Within PBE, MgZnO2 (R-3m) (+2.4% biaxial strain in the (0001) plane, other dimensions held) is found to have a calculated band gap of 2.4 eV. Experimentally, Mg0.5Zn0.5O (alloy) has a band gap of 4.5 eV (film).

2H-AgGaO2 (P63/mmc) was studied in r2SCAN, where its volume equals 12 Å³/atom. In the lab, AgGaO2 (Pna21) shows a volume of 13.59 Å³/atom (293 K, diffraction).

trigonal Al1 Ga2 P3 (P3m1, #156) (+2.4% biaxial strain in the (0001) plane, other dimensions held) was studied in GFN1-xTB (tight binding), where its energy relative to the unstrained cell equals 12.73 meV/atom and its mean in-plane stress, positive in tension equals 3.632 GPa.

orthorhombic Ge1 Li8 O8 Si1 (Amm2, #38) (-0.5% uniaxial strain along [010]) was studied in rigid-ion Morse (force field), where its volume equals 10 Å³/atom.

orthorhombic C4 Nb1 Ti3 (Pmmm, #47) (-2.4% biaxial strain in the (001) plane) was studied in LDA (remark: doubtful: the k-mesh, or the interpolation on it, may be too coarse), where its density of states within about 0.2 eV of the Fermi level equals 0.248 states/eV per atom.

Within rigid-ion Morse (force field), monoclinic O6 Sn1 Ti2 (C2, #5) (remark: doubtful) is found to have a volume of 21 Å³/atom.

Within PBE, La2SSe2 (P-6m2) (-1.5% biaxial strain in the (10-10) plane) is found to have an energy relative to the unstrained cell of 3.370 meV/atom and a mean in-plane stress, positive in tension of -1.022 GPa.

tetragonal Ba1 Br1 N1 Na2 (P4/mmm, #123) (+2% biaxial strain in the (110) plane) was studied in MACE-MPA-0 (machine-learned potential), where its volume equals 27 Å³/atom.

Within PBE, MgZn2O3 (P3m1) (on the lattice of CdZn2O3) is found to have a mean electron mass of 0.20 m_e.

rhombohedral C2 Mo1 Si1 (R3m, #160) was studied in optB88-vdW, where its density of states within about 0.2 eV of the Fermi level equals 0.399 states/eV per atom and its mean Fermi velocity equals 3.096 10⁵ m/s.

Ga5P4As (R3m) was studied in GFN1-xTB (tight binding), where its lowest optical phonon at the zone centre (negative if imaginary) equals 44.94 cm⁻¹.

Within SevenNet-l3i5 (machine-learned potential), orthorhombic Mo1 Pt1 Se4 (Cmmm, #65) is found to have a lowest optical phonon at the zone centre (negative if imaginary) of -52.76 cm⁻¹.

Within LDA, Cs2TeCl6 (Fm-3m) is found to have a Poisson's ratio (Hill average) of 0.285, a longitudinal speed of sound in a polycrystal of 2.882 km/s, a transverse speed of sound in a polycrystal of 1.580 km/s and an elastic Debye temperature of 172.1 K.

Within HSE06@PBE, orthorhombic Al1 Ga1 N2 (Pmn21, #31) (at 4 GPa) is found to have a calculated smallest direct gap of 4.452 eV.

Within r2SCAN, monoclinic Hf3 N4 O6 Zr3 (Cm, #8) is found to have a lattice constant a of 10.48 Å, a lattice constant b of 4.045 Å, a lattice constant c of 10.60 Å, a density of 7.104 g/cm³, a mean distance to the nearest neighbour of 2.075 Å and a β of the conventional cell of 90.14 °.

monoclinic Ge3 Se3 Sn1 Te1 (Pm, #6) (-4.5% biaxial strain in the (001) plane) was studied in rev-vdW-DF2, where its longest distance from Se to its first shell of neighbours equals 3.014 Å and its strain normal to the (001) plane equals 3.497 %.

Within TPSS, KSbS2 (R-3m) (remark: doubtful) is found to have a hole mass (harmonic mean over directions) of 1.408 m_e.

monoclinic molybdenum triselenide (MoSe3) (P21/m, #11) was studied in LDA (remark: without LO-TO splitting), where its top optical phonon equals 369 cm-1.

Within SevenNet-l3i5 (machine-learned potential), rhombohedral C2 Ge3 Si3 Sn2 (R3m, #160) (+2.4% biaxial strain in the (0001) plane, other dimensions held) (remark: doubtful: it relaxed to a cell whose proportions differ from the given one's by over 8%) is found to have an energy relative to the unstrained cell of 7.406 meV/atom and a mean in-plane stress, positive in tension of 2.440 GPa.

elemental silver (Ag) (-1% uniaxial strain along [001]) was studied in r2SCAN, where its density of states within about 0.2 eV of the Fermi level equals 0.262 states/eV per atom and its mean Fermi velocity equals 14.64 10⁵ m/s.

monoclinic Nb2 O7 V1 (Cm, #8) was studied in r2SCAN, where its largest spin moment on one atom equals 1.060 μB.

orthorhombic Hf1 O4 Zr1 (Pmmn, #59) was studied in LDA, where its lattice constant a equals 3.545 Å, its lattice constant b equals 3.545 Å, its lattice constant c equals 10.19 Å, its density equals 8.657 g/cm³ and its mean distance to the nearest neighbour equals 2.063 Å.

tetragonal Ba1 O6 Sn1 Sr1 Zr1 (P4/nmm, #129) was studied in r2SCAN, where its volume equals 14 Å³/atom.

Within r2SCAN, monoclinic Ga4 N6 Sc1 Y1 (Cm, #8) (+1.6% biaxial strain in the (100) plane) is found to have a mean electron mass of 0.42 m_e.